{"formula": "Ir3NiSi4", "sg": "R3", "xc": "PET-OMat-S (machine-learned potential)", "volume [Å³/atom]": 13}
{"formula": "Hf2Mo2CN", "sg": "Cmmm", "case": "+3% biaxial strain in the (010) plane", "xc": "DFT-PBEsol", "volume [Å³/atom]": 14}
{"formula": "PdTe2", "sg": "Pa-3", "xc": "revTPSS", "volume [Å³/atom]": 24, "experimental value": "PdTe2 (P-3m1): volume 23.90 Å³/atom (113 K, diffraction)"}
{"formula": "NaCl-type barium monotelluride", "xc": "PET-MAD-S 1.6+D3(BJ) (machine-learned potential)", "volume [Å³/atom]": 43, "experimental value": "volume 42.62 Å³/atom (diffraction)"}
{"formula": "Ge2Sb2S5", "sg": "Cm", "xc": "DFT-r2SCAN", "volume [Å³/atom]": 24}
{"formula": "orthorhombic RbH2PO4", "sg": "Fdd2", "xc": "DFT-PBE", "volume [Å³/atom]": 14, "experimental value": "volume 13.04 Å³/atom (diffraction)"}
{"formula": "TaSbO5", "sg": "Pm", "case": "+1.2% uniaxial strain along [010]", "xc": "DFT-PBE", "volume [Å³/atom]": 14}
{"formula": "rhombohedral Sb", "sg": "R-3m", "case": "+2.4% biaxial strain in the (0001) plane", "xc": "PET-OMat-S (machine-learned potential)", "volume [Å³/atom]": 33, "experimental value": "unstrained Sb (R-3m): volume 30.20 Å³/atom (diffraction)"}
{"formula": "ordered Sc0.5Al0.5N", "sg": "P3m1", "case": "-1.2% uniaxial strain along [11-20]", "xc": "PET-OMAD-S (machine-learned potential)", "volume [Å³/atom]": 12}
{"formula": "Sc2PBr", "sg": "P4/mmm", "xc": "rSCAN", "volume [Å³/atom]": 19}
{"formula": "Cd2SSe", "sg": "P-4m2", "xc": "PBE+D3(BJ)", "volume [Å³/atom]": 27}
{"formula": "ScGa2AlN4", "sg": "Cmm2", "xc": "DFT-PBE", "volume [Å³/atom]": 10}
{"formula": "Zr3Mo2N5", "sg": "R-3m", "xc": "SCAN", "volume [Å³/atom]": 11}
{"formula": "Y3Ga8", "sg": "Immm", "xc": "DFT-PBEsol", "volume [Å³/atom]": 19}
{"formula": "Hg2AsI", "sg": "R3m", "case": "-0.8% biaxial strain in the (0001) plane", "xc": "DFT-PBEsol", "volume [Å³/atom]": 33}
{"formula": "Ti6GaBSb", "sg": "P-6", "case": "at 4 GPa", "xc": "DFT-r2SCAN", "volume [Å³/atom]": 16}
{"formula": "AgCl (silver(I) chloride)", "sg": "P63/mmc", "xc": "MACE-MPA-0+D3(BJ) (machine-learned potential)", "volume [Å³/atom]": 25, "experimental value": "AgCl (Fm-3m): volume 21.33 Å³/atom (diffraction)"}
{"formula": "ordered W0.5Mo0.5S2", "sg": "Pm", "xc": "PBE+D3(BJ)", "volume [Å³/atom]": 17}
{"formula": "PtNiGe2", "sg": "Pmc21", "xc": "PET-OMat-S (machine-learned potential)", "volume [Å³/atom]": 15}
{"formula": "β-quartz silicon dioxide", "xc": "RPBE", "volume [Å³/atom]": 14, "experimental value": "volume 13.23 Å³/atom (diffraction)"}
{"formula": "2H delafossite copper(I) gallium oxide", "xc": "PW91", "volume [Å³/atom]": 11, "experimental value": "CuGaO2 (R-3m): volume 11.32 Å³/atom (diffraction)"}
{"formula": "AlAs (aluminium arsenide)", "case": "+1% biaxial strain in the (111) plane", "xc": "GFN1-xTB (tight binding)", "volume [Å³/atom]": 22, "experimental value": "unstrained AlAs (F-43m): volume 22.67 Å³/atom (diffraction)"}
{"formula": "Ga6AsN5", "sg": "P31m", "case": "-0.8% biaxial strain in the (0001) plane", "xc": "SevenNet-0 (machine-learned potential)", "volume [Å³/atom]": 13}
{"formula": "InGaO3", "sg": "Pnma", "xc": "DFT-r2SCAN", "volume [Å³/atom]": 11, "experimental value": "InGaO3 (P63/mmc): volume 11.42 Å³/atom (diffraction)"}